CeRuPO (P4/nmm, no. 129), pressure: 20 GPa
functional: PBEsol
calculated band gap: 0.00 eV
expt.: CeRuPO (P4/nmm) at ambient pressure: band gap = 0 eV (a metal, no gap)

MoSnN₂ (R3̄m, no. 166), pressure: 7.5 GPa
functional: PBE
calculated band gap: 0.00 eV

Ti₄C₃ (R3̄m, no. 166), +3% biaxial strain in (101̄0), no Poisson relaxation
functional: LDA
calculated band gap: 0.00 eV

BIBO (BiB₃O₆)
functional: HSE06@PBE
calculated band gap: 5.28 eV
expt.: band gap = 4.55 eV (single crystal)

Pt₄Pd₃NiSi₈ (Pm, no. 6)
functional: TPSS
calculated band gap: 0.00 eV

ordered In₀.₅Ga₀.₅Sb (P3m1, no. 156), (101̄0)-plane biaxial strain: -2%
functional: HSE06
remark: doubtful: the step to a band edge, which was taken from another method's bands, may not hold here
calculated band gap: 0.00 eV
expt.: unstrained In0.5Ga0.5Sb (alloy, F-43m): band gap = 0.34 eV

Fe₂CoPd (P4/mmm, no. 123)
functional: AM05
calculated band gap: 0.00 eV

GeSi2O6 (C2)
functional: PBE0
calculated band gap: 7.25 eV